PBEsol run on monoclinic yttrium pentaphosphide (space group P2_1/m), -0.8% uniaxial strain along [010] finished: atomic volume = 19.5 Å³ per atom
HSE06 run on monoclinic ordered Cd0.4Zn0.6S0.2Se0.8 (space group Cm) finished: atomic volume = 24.6 Å³ per atom
PBEsol run on ScGa2AlN4 (space group Pmm2), +2% uniaxial strain along [100] finished: atomic volume = 11.9 Å³ per atom
HSE06 run on tetragonal Ag2CdS4Zr (space group I-42m) finished: atomic volume = 24.9 Å³ per atom
PBEsol run on hexagonal SScSeTl (space group P-6m2) finished: atomic volume = 23.5 Å³ per atom
r²SCAN run on trigonal zinc selenide (space group P3m1) finished: atomic volume = 22.7 Å³ per atom [lab value: ZnSe (F-43m): volume 22.76 Å³/atom (diffraction)]
optB88-vdW run on monoclinic Cl2NbTe2 (space group C2/m) finished: atomic volume = 28.2 Å³ per atom
PBEsol run on tetragonal ordered Cs0.5K0.5NaTe (space group P4mm) finished: atomic volume = 37.0 Å³ per atom